## NiAs-type MoN (space group P63/mmc), +2.25% biaxial strain in the (10-10) plane
DFT-PBE results
volume per atom: 10.4 A^3/atom
lab value: unstrained MoN (P63mc): volume = 10.01 Å³/atom (diffraction)

## ordered Sn₀.₅Ge₀.₅Sb₂Te₄ (space group C2/m, no. 12), (100) in-plane biaxial strain of -1.6%
MACE-MPA-0 (machine-learned potential) results
volume per atom: 30.9 A^3/atom

## HgAs₂O₆ (space group P3̄1m, no. 162), (0001) in-plane biaxial strain of +2.25%
r²SCAN+rVV10 results
volume per atom: 11.7 A^3/atom
lab value: unstrained HgAs2O6 (P-31m): volume = 11.28 Å³/atom (293 K, diffraction)

## AlFe₃O₆ (space group R3, no. 146)
SevenNet-0 (machine-learned potential) results
volume per atom: 10.1 A^3/atom

## MnSe (space group P6₃/mmc, no. 194)
PBE+rVV10L results
remark: not the ground state
volume per atom: 18.6 A^3/atom
lab value: MnSe (P63mc): volume = 24.70 Å³/atom (diffraction)

## cubic perovskite BaRuO₃
PET-OMat-S (machine-learned potential) results
volume per atom: 13.3 A^3/atom
lab value: BaRuO3 (R-3m): volume = 13.78 Å³/atom (diffraction)

## ordered Hf₀.₅Ti₀.₅O₂ (space group I4̄m2, no. 119), (001) in-plane biaxial strain of -1%
LDA+U results
volume per atom: 12.3 A^3/atom

## ordered Ga₀.₅Al₀.₅N (space group P4/mmm, no. 123)
DFT-PBEsol results
volume per atom: 8.9 A^3/atom

## ordered Mg₀.₆Zn₀.₄O (space group R3̄m, no. 166), at 4 GPa
DFT-PBE results
volume per atom: 9.6 A^3/atom

## Al₂GaNSb₂ (space group P3m1, no. 156)
DFT-PBEsol results
volume per atom: 22.7 A^3/atom

## Co₃NiSi₈ (space group Cmmm, no. 65)
SevenNet-l3i5 (machine-learned potential) results
volume per atom: 12.9 A^3/atom

## MgNiO₂ (space group R3̄m, no. 166)
DFT-PBEsol results
volume per atom: 9.1 A^3/atom

## ordered W₀.₅Mo₀.₅S₂ (space group P6̄m2, no. 187), at 2 GPa
PBE+D3(BJ) results
volume per atom: 16.8 A^3/atom

## TiTaSi4 (space group Amm2), +1% uniaxial strain along [010]
DFT-PBEsol results
volume per atom: 14.3 A^3/atom

## ZrTi4N5 (space group I4/m), -1.5% uniaxial strain along [100]
MACE-MPA-0 (machine-learned potential) results
volume per atom: 10.1 A^3/atom

## WCrB₈ (space group C2/m, no. 12)
PET-OMat-S (machine-learned potential) results
volume per atom: 8.1 A^3/atom

## In2GaAlO6 (space group Cm), -3.6% biaxial strain in the (100) plane
DFT (r2SCAN) results
volume per atom: 11.2 A^3/atom

## ordered Ba₀.₂₅Sr₁.₇₅ZnS₃ (space group Pm, no. 6)
PET-OMat-S (machine-learned potential) results
volume per atom: 24.5 A^3/atom

## Sr₂AlBiO₆ (space group P4/mmm, no. 123)
vdW-DF2 results
volume per atom: 14.6 A^3/atom

## Ga₃PAsSb (space group P3m1, no. 156)
PET-OMAD-S (machine-learned potential) results
volume per atom: 23.6 A^3/atom

## PbSiC₂ (space group P4̄m2, no. 115)
DFT-PBE results
volume per atom: 14.1 A^3/atom

## MnFeCoSn (space group F4̄3m, no. 216), under uniaxial strain of -2.25% in the [110] direction
DFT-PBEsol results
volume per atom: 12.6 A^3/atom

## CoIr (space group P4/mmm, no. 123)
PET-OMat-S (machine-learned potential) results
volume per atom: 12.6 A^3/atom

## HgSnSTe (space group P4/mmm, no. 123), at 1.5 GPa
DFT (LDA) results
volume per atom: 24.5 A^3/atom